Computed values

| Compound | Space group | System | expt. | Method | Theoretical bandgap energy [eV] |
|---|---|---|---|---|---|
| monoclinic NiCu5 | C2/m | - | - | r²SCAN | 0.00 |
| SrTcO3 | - | (110) film, about 10 Å thick (on the ordered crystal's own axes) | - | WC | 0.47 |
| tetragonal ordered Hf0.5Zr0.5SiO4 | I-4m2 | - | - | LDA+U | 4.56 |
| LuBiO3 | Pnma | - | - | HISS+SOC | 4.07 |
| RuPdGa2 | - | (110) slab, around 9 angstroms thick, outermost gallium swapped out for aluminum | - | r²SCAN | 0.00 |
| W3MoS8 | Pm | - | Mo0.25W0.75S2 (alloy, P63/mmc): band gap = 2.27 eV (1 layer, 300 K, scanning tunnelling spectroscopy) | HSE06+D3(BJ) | 1.51 |
| monoclinic Ca2Cu2Si | C2/c | (010) slab, 11.0 Å thick | - | HISS | 0.00 |
| Rh2Ge | - | (100) slab, around 11 angstroms thick, outermost rhodium swapped out for cobalt | - | HSE | 0.00 |
| trigonal Sc3Pd2Ni | P-3m1 | (10-10) slab, 11.8 Å thick | - | r2SCAN+rVV10 | 0.00 |
| hexagonal Co3PtNi3 | P63/m | (0001) slab, 8.2 Å thick | - | HSEsol | 0.00 |
| RhPt3In | - | (001) film, about 8 Å thick ({110} on the underlying tetragonal axes), with Ga for the outermost In | - | HSE | 0.00 |
| rhombohedral CrSb3S8 | R-3m | - | - | vdW-DF-C09 | 0.00 |
| tetragonal In3BiTe4 | I4/mmm | (100) slab, 15.6 Å thick | - | HSE | 0.00 |
| triclinic CaCO3 | P-1 | (001) slab, 6.2 Å thick | - | HISS | 6.93 |
| monoclinic Ag4ZnIn2 | C2/m | (100) slab, 17.4 Å thick | - | HSE | 0.00 |
| cubic LaPt | Fm-3m | (110) slab, 12.6 Å thick | bulk LaPt (Cmcm): band gap = 0 eV (a metal, no gap) | HSE | 0.00 |
| monoclinic In3P2As | C2 | - | - | HSE | 1.01 |
| orthorhombic ScTe3 | Cmcm | - | - | N12-SX | 0.00 |
| BaCa2Au2 | I4/mmm | (100) surface, 9.6 Å film | - | HSE | 0.00 |
| GaS | Pnnm | (010) surface, 9.3 Å film | bulk GaS (P63/mmc): band gap = 2.5 eV | LDA | 0.00 |
| orthorhombic Sr2Ir2CuSi3 | Amm2 | (010) slab, 6.3 Å thick | - | HSE | 0.00 |
| triclinic Sr2Ca3IrPd | P-1 | - | - | GGA-PBEsol | 0.00 |
| tetragonal K2CdGeSe4 | I-4 | (100) slab, 7.5 Å thick | - | r²SCAN | 1.88 |
| hexagonal PtAu3 | P-6m2 | (11-20) slab, 7.0 Å thick | - | HSE | 0.00 |